First-principles data

vdW-DF-cx predicts that Rh5Sn (C2/m) has a theoretical electronic band gap of 0.00 eV.
LDA gives Mg₃ZnAl (C2/m) a DOS near EF (about ±0.2 eV) of 0.312 states/eV per atom.
HSE06 predicts that the (11-20) surface of LaZnAsN (R3m) (7.9 Å film) has a work function Φ of 4.10 eV.
PBEsol gives CsYbI₃ (Pnma) a formation energy of -1.72 eV per atom.
HISS predicts that the neutral Pt self-interstitial (Ptᵢ) in PtGaAl₄ (Fddd) (supercell of 24 atoms) has a DOS near EF (about ±0.4 eV) of 0.159 states/eV per atom.
In experiments on LaNbO4 (monoclinic fergusonite, C2/c), the band gap is 4.35 eV (powder, UV-vis diffuse reflectance). HSE06 predicts that t-LaNbO₄ has a theoretical largest spacing between adjacent energy levels near the Fermi level of 5.770 eV and a theoretical HOMO-LUMO gap of 5.770 eV.
PBEsol gives Lu replacing Rh (Lu(Rh)) in A15 Cr₃Rh (x_Lu = 25%) a DOS near EF (about ±0.4 eV) of 1.207 states/eV per atom.
HSE06 gives Mg₂ScBiO₆ (R3) a theoretical largest spacing between adjacent energy levels near the Fermi level of 3.558 eV and a theoretical HOMO-LUMO gap of 3.558 eV.